{"formula": "CrPt", "sg": "No. 123", "xc": "TM", "V/N [Å³ per atom]": 13.3}
{"formula": "rutile-type copper(II) fluoride", "sg": "No. 136", "xc": "r2SCAN meta-GGA", "V/N [Å³ per atom]": 11.2, "experimental value": "CuF2 (P21/c): volume 11.45 Å³/atom (diffraction)"}
{"formula": "HfPdNiGa", "sg": "F-43m", "xc": "MACE-MPA-0 (machine-learned potential)", "V/N [Å³ per atom]": 15.4}
{"formula": "Zr2InN", "sg": "No. 166", "xc": "r2SCAN meta-GGA", "remark": "doubtful", "V/N [Å³ per atom]": 17.5}